r²SCAN run on double perovskite La2ZnIrO6, at a pressure of 7.5 GPa finished: magnetization M = 0.10 μB per atom
GGA-PBE run on KNiIn4 [Pmma, orthorhombic] finished: magnetization M = 0.00 μB per atom
rVV10+SOC run on Ce2IrGe [P21/m, monoclinic] finished: magnetization M = 0.19 μB per atom
r2SCAN+rVV10 run on CdI2-type FeBr2 [P-3m1], spins parallel finished: magnetization M = 1.33 μB per atom; vs lab value: FeBr2 (P-3m1): saturation moment per atom = 1.416 μB (in a saturating field, 4.2 K, magnetization above the metamagnetic transition at 3.15 T)
B3LYP run on InMnGaBr6 [P312, trigonal] finished: magnetization M = 0.56 μB per atom
SOGGA11 run on UGe2 [Cmmm, orthorhombic], +4.5% equibiaxial strain in (100) finished: magnetization M = 0.59 μB per atom; vs lab value: unstrained UGe2 (Cmmm): saturation moment per atom = 0.467 μB
HSE06 run on MgMnCo2 [R-3m, rhombohedral] finished: magnetization M = 0.87 μB per atom
HSE12s run on GdScCu4 [Pnnm, orthorhombic] finished: magnetization M = 1.25 μB per atom
HLE17 run on UAgCu4 [F-43m, cubic] (remark: not the ground state) finished: magnetization M = 0.54 μB per atom
r²SCAN run on Mn2In3 [P4/m, tetragonal] (remark: not the ground state) finished: magnetization M = 1.62 μB per atom
WC run on FeB2 [P6/mmm, hexagonal] finished: magnetization M = 0.24 μB per atom
HSE03 run on RbKCu2F6 [I422, tetragonal], at a pressure of 4 GPa (remark: doubtful) finished: magnetization M = 0.20 μB per atom
rev-vdW-DF2+U run on C10H22MnN4O16P4 [P-1] finished: magnetization M = 0.09 μB per atom
r²SCAN run on MoCo5 [Cmmm, orthorhombic] finished: magnetization M = 1.13 μB per atom
GGA-PBEsol run on Zn2V3MnO8 [R-3m], -0.75% biaxial strain in the (0001) plane finished: magnetization M = 0.68 μB per atom
PBEsol+SOC run on Cd3PrBi2 [P-3m1, trigonal] finished: magnetization M = 0.41 μB per atom
HSE06 run on Ce2Ag2O2TeS [Imma, orthorhombic] finished: magnetization M = 0.25 μB per atom
r²SCAN run on MnFeGe [P63/mmc] finished: magnetization M = 1.96 μB per atom
HSE06 run on K2MoOCl5 [I4mm, tetragonal], -2% [100] uniaxial strain finished: magnetization M = 0.11 μB per atom
GGA-PBEsol run on Ni4Pt3 [Imm2, orthorhombic], fixed Rh4Pt3 cell finished: magnetization M = 0.58 μB per atom
HISS run on C4H12F2CuN20 [P4nc, tetragonal] finished: magnetization M = 0.03 μB per atom
LDA run on Fe3Sn [P63/mmc, hexagonal] finished: magnetization M = 1.57 μB per atom; vs lab value: net moment = 1.7 μB/atom (at 2 K, by SQUID magnetometry, on a single crystal)
WC run on Hg2CuTi-type Mn2CoGe, -1.5% equibiaxial strain in (001) finished: magnetization M = 0.75 μB per atom; vs lab value: unstrained Mn2CoGe (F-43m): saturation moment per atom = 0.7475 μB (polycrystal, 5 K, SQUID)
HISS run on CaRuPb2O6 [R3, rhombohedral], R3 ordering, 43% unlike pairs finished: magnetization M = 0.20 μB per atom